- Ag3O (P-31m): DFT (r2SCAN) volume 15 Å³ per atom; vs measured: volume = 15.16 Å³/atom (diffraction)
- KTaO3/LaAl0.75In0.25O3 on LaAl0.75In0.25O3(001): a dielectric-dependent hybrid + spin-orbit coupling (remark: this method failed a lab check: barrier for electrons) electron barrier from the first layer into the second 2.53 eV
- Sr0.5Pb0.5TiO3/LaAl0.5Sc0.5O3 on BaTiO3(001): a dielectric-dependent hybrid + spin-orbit coupling (remark: this method failed a lab check: barrier for electrons) electron barrier from the first layer into the second 2.60 eV
- Li2Mg2Ga (Cmcm): DFT (r2SCAN) formation energy -0.2 eV per atom
- TaW on amorphous ZrO2: DFT (r2SCAN) (remark: a learned potential made the glass) work function of the parted electrode 4.09 eV, unrelaxed work of separation 3.45 J/m²
- Ti3Al(10-10)/KCl(100) interface: r²SCAN+rVV10 shortest distance across 2.64 Å, interface dipole 2.54 eV
- Zr(10-11) on an As2SO6(001) substrate: r²SCAN+rVV10 with HSE06 band edges (remark: this method failed a lab check: a barrier's change between two metals on one substrate) electron barrier 1.94 eV, hole barrier 3.78 eV
- InSe(0001) [P-6m2]/LiI(100) interface: r²SCAN+rVV10 work of separation 0.179 J/m², shortest distance across 3.69 Å, interface dipole 0.139 eV